DFT results

Heusler ScCu₂Ga (Fm3̄m) was studied in DFT (LDA), where its elastic stiffness constant C44 equals 74.04 GPa, its isotropic Poisson ratio (VRH) equals 0.338, its longitudinal sound speed in the polycrystalline material equals 5.203 km s⁻¹, its v_t (polycrystal) equals 2.573 km s⁻¹ and its θ_D from elastic constants equals 359.2 K.
CaGaSnH (P3m1) was studied in DFT-PBEsol, where its elastic stiffness constant C44 equals 30.09 GPa, its largest normal-mode wavenumber at the simulation cell's Brillouin-zone center equals 1256 cm^-1, its isotropic Poisson ratio (VRH) equals 0.214, its longitudinal sound speed in the polycrystalline material equals 4.335 km s⁻¹, its v_t (polycrystal) equals 2.615 km s⁻¹ and its θ_D from elastic constants equals 319.3 K.
Within PET-OMAD-S (machine-learned potential), Al₂NP (P3m1) is found to have an elastic stiffness constant C44 of 35.23 GPa, an isotropic Poisson ratio (VRH) of 0.322, a Vickers hardness (empirical model) of 6.810 GPa, a longitudinal sound speed in the polycrystalline material of 7.905 km s⁻¹, a v_t (polycrystal) of 4.055 km s⁻¹ and a θ_D from elastic constants of 548.6 K.
Ru₅Pt (R32) was studied in SevenNet-l3i5 (machine-learned potential), where its elastic stiffness constant C44 equals 74.43 GPa, its isotropic Poisson ratio (VRH) equals 0.385, its longitudinal sound speed in the polycrystalline material equals 5.300 km s⁻¹, its v_t (polycrystal) equals 2.293 km s⁻¹ and its θ_D from elastic constants equals 318.3 K.
tetragonal caesium superoxide was studied in DFT (LDA), where its elastic stiffness constant C44 equals -5.49 GPa.
Within PBE+D3, RbS₂ (I4/mmm) is found to have an elastic stiffness constant C44 of -9.10 GPa.
Within PET-OMat-S (machine-learned potential), AlB2-type yttrium disilicide is found to have an elastic stiffness constant C44 of 41.02 GPa and an isotropic Poisson ratio (VRH) of 0.428.
beta′-MgAg was studied in DFT-PBEsol, where its elastic stiffness constant C44 equals 55.70 GPa, its direction-averaged ω_p equals 8.503 eV, its direction-averaged ρλ equals 9.139 10⁻¹⁶ Ω m², its isotropic Poisson ratio (VRH) equals 0.315, its longitudinal sound speed in the polycrystalline material equals 4.273 km s⁻¹ and its v_t (polycrystal) equals 2.221 km s⁻¹. Experimentally, it has a C44 of 49.4 GPa (beta', single crystal, 200 K).
Within WC, HfNiGe (F4̄3m) is found to have an elastic stiffness constant C44 of 91.60 GPa, an isotropic Poisson ratio (VRH) of 0.264, a longitudinal sound speed in the polycrystalline material of 5.128 km s⁻¹, a v_t (polycrystal) of 2.905 km s⁻¹ and a θ_D from elastic constants of 379.4 K.
Within DFT-PBEsol, VGa2 (P6/mmm) is found to have an elastic stiffness constant C44 of 90.02 GPa.
fluorite-type copper dialuminide was studied in DFT-PBE, where its elastic stiffness constant C44 equals 61.73 GPa, its isotropic Poisson ratio (VRH) equals 0.264, its longitudinal sound speed in the polycrystalline material equals 6.470 km s⁻¹, its v_t (polycrystal) equals 3.664 km s⁻¹ and its θ_D from elastic constants equals 479.9 K. Measurements on CuAl2 (I4/mcm) find a Poisson's ratio of 0.34 and a Debye temperature of 402 K (single crystal, from elastic constants, pulse-echo-overlap elastic constants at 4.2 K).
Within PET-OMAD-S (machine-learned potential), BAlPSb (P3m1) is found to have an elastic stiffness constant C44 of 33.65 GPa, an isotropic Poisson ratio (VRH) of 0.264, a Vickers hardness (empirical model) of 7.369 GPa, a longitudinal sound speed in the polycrystalline material of 6.079 km s⁻¹, a v_t (polycrystal) of 3.441 km s⁻¹ and a θ_D from elastic constants of 425.6 K.
Within DFT-PBEsol, ScYN₂ (P4/nmm) is found to have an elastic stiffness constant C44 of 138.2 GPa, an isotropic Poisson ratio (VRH) of 0.197, a longitudinal sound speed in the polycrystalline material of 8.384 km s⁻¹, a v_t (polycrystal) of 5.150 km s⁻¹ and a θ_D from elastic constants of 722.8 K.
L12 YIn₃ was studied in DFT-PBEsol, where its elastic stiffness constant C44 equals 32.18 GPa, its isotropic Poisson ratio (VRH) equals 0.291, its longitudinal sound speed in the polycrystalline material equals 3.703 km s⁻¹, its v_t (polycrystal) equals 2.010 km s⁻¹ and its θ_D from elastic constants equals 232.2 K.
Within PET-OMAD-S (machine-learned potential), Sn₃Si₅ (P4̄m2) is found to have an elastic stiffness constant C44 of 40.09 GPa, an isotropic Poisson ratio (VRH) of 0.286, a Vickers hardness (empirical model) of 4.782 GPa, a longitudinal sound speed in the polycrystalline material of 5.064 km s⁻¹, a v_t (polycrystal) of 2.771 km s⁻¹ and a θ_D from elastic constants of 314.6 K.
Within DFT-PBEsol, KAuTe (P6₃/mmc) is found to have an elastic stiffness constant C44 of 10.57 GPa, an isotropic Poisson ratio (VRH) of 0.277, a longitudinal sound speed in the polycrystalline material of 2.882 km s⁻¹, a v_t (polycrystal) of 1.602 km s⁻¹ and a θ_D from elastic constants of 169.6 K.
Within PET-OMAD-S (machine-learned potential), Al2PSb (P-4m2) is found to have an elastic stiffness constant C44 of 42.19 GPa, an isotropic Poisson ratio (VRH) of 0.282, a Vickers hardness (empirical model) of 5.008 GPa, a longitudinal sound speed in the polycrystalline material of 5.574 km s⁻¹, a v_t (polycrystal) of 3.073 km s⁻¹ and a θ_D from elastic constants of 351.4 K.
TiNb₂Ru₃ (P4/mmm) was studied in MACE-MPA-0 (machine-learned potential), where its elastic stiffness constant C44 equals 48.43 GPa, its isotropic Poisson ratio (VRH) equals 0.361, its longitudinal sound speed in the polycrystalline material equals 5.596 km s⁻¹, its v_t (polycrystal) equals 2.606 km s⁻¹ and its θ_D from elastic constants equals 350.3 K.
ScCu₂ (I4/mmm) was studied in PET-OMAD-S (machine-learned potential), where its elastic stiffness constant C44 equals 60.06 GPa and its isotropic Poisson ratio (VRH) equals 0.311.
TaNb (Pm-3m) was studied in DFT-r2SCAN, where its elastic stiffness constant C44 equals 45.05 GPa, its direction-averaged ω_p equals 9.017 eV, its direction-averaged ρλ equals 4.137 10⁻¹⁶ Ω m², its isotropic Poisson ratio (VRH) equals 0.380, its longitudinal sound speed in the polycrystalline material equals 4.497 km s⁻¹ and its v_t (polycrystal) equals 1.980 km s⁻¹.
Within PET-OMAD-S (machine-learned potential), HgZnSeTe (R3m) is found to have an elastic stiffness constant C44 of 15.33 GPa, an isotropic Poisson ratio (VRH) of 0.348, a longitudinal sound speed in the polycrystalline material of 3.146 km s⁻¹, a v_t (polycrystal) of 1.519 km s⁻¹ and a θ_D from elastic constants of 166.8 K.
Within DFT-PBEsol, AuCuAl (F4̄3m) is found to have an elastic stiffness constant C44 of 1.22 GPa, a direction-averaged ω_p of 9.016 eV, a direction-averaged ρλ of 7.196 10⁻¹⁶ Ω m² and an isotropic Poisson ratio (VRH) of 0.489.
Within DFT-PBEsol, α-germanium(II) telluride (R3m) (at 3 GPa) is found to have an elastic stiffness constant C44 of 62.98 GPa, an isotropic Poisson ratio (VRH) of 0.210, a longitudinal sound speed in the polycrystalline material of 4.203 km s⁻¹, a v_t (polycrystal) of 2.545 km s⁻¹ and a θ_D from elastic constants of 287.5 K. Experimentally, GeTe (R3m) at ambient pressure has a Poisson's ratio of 0.27 (resonant ultrasound spectroscopy at room temperature), a longitudinal speed of sound of 2.98 km/s (polycrystal, 300 K, resonant ultrasound) and a Debye temperature of 166 K (calorimetric, from liquid-helium-range heat capacity). Experimentally, GeTe (rhombohedral, R3m) at ambient pressure has a transverse speed of sound of 1.959 km/s (ceramic, 300 K, ultrasonic flaw detector).
Within GFN1-xTB (tight binding), In₃P₂As (I4̄m2) is found to have an elastic stiffness constant C44 of 26.27 GPa, an isotropic Poisson ratio (VRH) of 0.349, a Vickers hardness (empirical model) of 3.170 GPa, a longitudinal sound speed in the polycrystalline material of 4.284 km s⁻¹, a v_t (polycrystal) of 2.064 km s⁻¹ and a θ_D from elastic constants of 230.2 K.
zinc-blende beryllium monosulfide (F4̄3m) (at 3 GPa) was studied in DFT-PBEsol, where its elastic stiffness constant C44 equals 86.75 GPa, its isotropic Poisson ratio (VRH) equals 0.240, its longitudinal sound speed in the polycrystalline material equals 8.977 km s⁻¹, its v_t (polycrystal) equals 5.251 km s⁻¹ and its θ_D from elastic constants equals 723.8 K.
B2 TiRu (Pm3̄m) was studied in DFT-PBEsol, where its elastic stiffness constant C44 equals 94.44 GPa, its isotropic Poisson ratio (VRH) equals 0.285, its longitudinal sound speed in the polycrystalline material equals 6.684 km s⁻¹, its v_t (polycrystal) equals 3.662 km s⁻¹ and its θ_D from elastic constants equals 502.9 K.
Within PET-OMAD-S (machine-learned potential), Nb₂CAs MAX phase (P6₃/mmc) is found to have an elastic stiffness constant C44 of 162.4 GPa, an isotropic Poisson ratio (VRH) of 0.260, a longitudinal sound speed in the polycrystalline material of 6.703 km s⁻¹, a v_t (polycrystal) of 3.816 km s⁻¹ and a θ_D from elastic constants of 523.2 K. In experiments on Nb2CAs (P63/mmc), the Debye temperature is 520 K (211 MAX phase, calorimetric).
Within DFT-PBEsol, Ru₂GeSi (Fm3̄m) is found to have an elastic stiffness constant C44 of 69.07 GPa, a direction-averaged ω_p of 6.151 eV, a direction-averaged ρλ of 14.67 10⁻¹⁶ Ω m², an isotropic Poisson ratio (VRH) of 0.329, a longitudinal sound speed in the polycrystalline material of 6.347 km s⁻¹ and a v_t (polycrystal) of 3.204 km s⁻¹.
Within PET-OMat-S (machine-learned potential), VZrTi2N4 (P4/mmm) is found to have an elastic stiffness constant C44 of 113.1 GPa, an isotropic Poisson ratio (VRH) of 0.264, a longitudinal sound speed in the polycrystalline material of 8.537 km s⁻¹, a v_t (polycrystal) of 4.835 km s⁻¹ and a θ_D from elastic constants of 737.5 K.
TiRuAgGa (I4̄m2) was studied in PET-MAD-S 1.6 (machine-learned potential), where its elastic stiffness constant C44 equals 69.45 GPa and its isotropic Poisson ratio (VRH) equals 0.370.
HfZr3N4 (P4/mmm) was studied in PET-OMat-S (machine-learned potential), where its elastic stiffness constant C44 equals 100.0 GPa, its isotropic Poisson ratio (VRH) equals 0.271, its longitudinal sound speed in the polycrystalline material equals 6.863 km s⁻¹, its v_t (polycrystal) equals 3.849 km s⁻¹ and its θ_D from elastic constants equals 556.8 K.
TaCo₂Ag (P4/mmm) was studied in MACE-MPA-0 (machine-learned potential), where its elastic stiffness constant C44 equals 119.8 GPa, its isotropic Poisson ratio (VRH) equals 0.327, its longitudinal sound speed in the polycrystalline material equals 5.068 km s⁻¹, its v_t (polycrystal) equals 2.568 km s⁻¹ and its θ_D from elastic constants equals 358.5 K.